Calculated properties

| crystal | space group | case | theory | remark | result | expt. |
|---|---|---|---|---|---|---|
| Ca3FeN3 | Cmcm | (001) surface, 12.4 Å film | r2SCAN | - | net moment 0.43 μB/atom | - |
| LiO | Pnma | - | rVV10 | - | calculated smallest direct gap 3.251 eV | LiO (P63/mmc): optical gap = 3.0 eV (powder, 295 K, UV/Vis diffuse reflectance) |
| D019 PtCo<sub>3</sub> | - | neutral V<sub>Co</sub> defect, 24-atom cell | LDA | - | density of states within about 0.4 eV of the Fermi level 1.076 states/eV per atom; spin polarisation near the Fermi level -44.65 %; net spin moment of the cell 30.98 μB; largest spin moment on one atom 1.755 μB | - |
| Ag2SnSe3 | Fdd2 | (010) surface, 6.4 Å film | LDA | doubtful | work function 5.26 eV | - |
| AuNi<sub>4</sub>La | P-6m2 | - | BEEF-vdW | - | density of states within about 0.4 eV of the Fermi level 0.988 states/eV per atom; spin polarisation near the Fermi level -23.90 %; largest spin moment on one atom 0.229 μB | - |
| ZnHg<sub>2</sub>MgTe<sub>4</sub> | R3m | Bi<sub>Te</sub> defect (next to 3 Hg and 1 Zn), 1 in 16 | HSE06 | - | calculated widest gap near the Fermi level 0.270 eV; calculated gap between filled and empty levels 0.000 eV | - |
| Mo2Se3Te | Pm | W substituting for Mo (next to 2 Mo, 5 Se and 1 Te), 1 in 8 | r²SCAN+D3(BJ) | - | lattice constant a 6.093 Å; lattice constant b 3.320 Å; lattice constant c 6.638 Å; mean distance from the doped site to its 8 nearest neighbours 2.640 Å; change in volume per atom 0.216 % | - |
| YMg<sub>6</sub>Ca<sub>2</sub> | P6/mmm | - | HSEsol | doubtful | density of states within about 0.2 eV of the Fermi level 0.634 states/eV per atom | - |
| Ir4NbSn7 | Immm | close pair | PBEsol | - | density of states within about 0.4 eV of the Fermi level 0.380 states/eV per atom | - |
| delafossite CuLaO<sub>2</sub> | - | Ta<sub>La</sub> defect, 1 in 8 | r2SCAN | - | calculated widest gap near the Fermi level 1.969 eV; calculated gap between filled and empty levels 0.000 eV | - |
| CoSb2F12 | P-1 | - | r²SCAN+rVV10 | - | energy of formation -2.46 eV/atom | - |
| GaCoMo | F-43m | Re<sub>Mo</sub> defect, 1 in 8 | r2SCAN | - | lattice constant a 5.577 Å; mean distance from the doped site to its 4 nearest neighbours 2.391 Å; change in volume per atom -0.236 % | - |